- MoSTe in No. 160, +2% [1-100] uniaxial strain, lateral dimensions fixed: PET-OMat-S+D3(BJ) (machine-learned potential) (remark: without LO-TO splitting) top zone-centre optical mode 419 1/cm
- Zn2SeTe in R3m: PBE (remark: without LO-TO splitting) top zone-centre optical mode 200 1/cm
- CuAu-ordered Ga2PAs in P-4m2, on the lattice of Al2PAs: PBE (remark: without LO-TO splitting) top zone-centre optical mode 333 1/cm
- S in P3221: r²SCAN (remark: doubtful: it relaxed to a cell whose proportions differ from the given one's by over 8%; without LO-TO splitting) top zone-centre optical mode 493 1/cm [measured: S (orthorhombic (rhombic), Fddd): highest zone-centre phonon 477 cm⁻¹ (100 K, Raman-active Ag internal mode, Raman scattering)]
- β-HgS in F-43m, on the lattice of CdS: PBEsol (remark: doubtful; without LO-TO splitting) top zone-centre optical mode 184 1/cm [measured: HgS (F-43m): highest zone-centre phonon 177 cm⁻¹ (film, optical spectra)]
- NbSiC2 in No. 186: PBEsol (remark: without LO-TO splitting) top zone-centre optical mode 705 1/cm
- Mg2SnGeO6 in R3, at 2 GPa: SevenNet-0 (machine-learned potential) (remark: without LO-TO splitting) top zone-centre optical mode 638 1/cm
- B1 PbSe, -1.6% isotropic strain within the (001) plane: PW91 (remark: without LO-TO splitting) top zone-centre optical mode 64 1/cm [measured: unstrained PbSe (rock-salt, Fm-3m): zone-centre TO phonon 5.5 meV]
- Re2MoO9 in No. 65: PW91 (remark: without LO-TO splitting) top zone-centre optical mode 816 1/cm
- Cd6S3SeTe2 in P3m1: PET-OMAD-S (machine-learned potential) (remark: without LO-TO splitting) top zone-centre optical mode 284 1/cm
- CdCl2-type MnCl2, at the lattice parameters of CdCl2: rev-vdW-DF2 (remark: without LO-TO splitting) top zone-centre optical mode 214 1/cm [measured: unstrained MnCl2 (R-3m): highest zone-centre phonon 234.5 cm⁻¹ (298 K, A1g mode, Raman)]
- ZnO: PBEsol (remark: without LO-TO splitting) top zone-centre optical mode 532 1/cm [measured: highest zone-centre phonon 551.7 cm⁻¹ (single crystal, 10 K, inelastic neutron scattering)]